Calculated properties

DFT (LDA) run on TaPt2 (Cmcm) finished: V/N = 15.7 Å3/atom; vs measured: volume = 15.90 Å³/atom (diffraction)
DFT-r2SCAN run on BaZnGa (Imm2, No. 44), in the unit cell of SrZnGa finished: electron-phonon coupling constant λ = 0.927, electron MFP at room temperature = 4.339 nm
WC run on Hf2N2S (P-3m1, No. 164), uniaxial [0001] strain of +0.75% finished: computed band-gap energy = 0.79 eV
revTPSS run on Pd2In3 (P-3m1, No. 164), +2% axial strain along [11-20] at fixed cross-section finished: average DOS within approximately ±0.2 eV of the Fermi level = 0.309 states/eV per atom
MACE-MPA-0 (machine-learned potential) run on Mn2SnS4 (Cmmm, No. 65), +1.5% shear deformation between [010] and [100] (remark: without LO-TO splitting) finished: highest optical phonon frequency at Γ = 282 cm-1
DFT-r2SCAN run on KAlMo2O8 (P-3m1) finished: computed direct gap Eg,dir = 4.359 eV
HSE03 run on SrCuGe (P6_3/mmc, No. 194) finished: average DOS within approximately ±0.2 eV of the Fermi level = 0.558 states/eV per atom
DFT-r2SCAN run on Zr2MoAg (P4/mmm) finished: V/N = 19.4 Å3/atom
DFT-HSE06 run on AgMn2GaTe4 (I-42m, No. 121) finished: net spin moment = 0.00 μ_B/atom
SevenNet-0 (machine-learned potential) run on CsAuZnTe2 (Cmme, No. 67) finished: V/N = 37.2 Å3/atom
DFT-HSE06 run on In2SnTeO8 (Cmmm, No. 65), at a pressure of 4 GPa (remark: without LO-TO splitting) finished: highest optical phonon frequency at Γ = 801 cm-1
DFT-PBEsol run on Be2PN3 (Cmc2_1, No. 36), uniaxial [001] strain of -0.75% finished: computed band-gap energy = 4.78 eV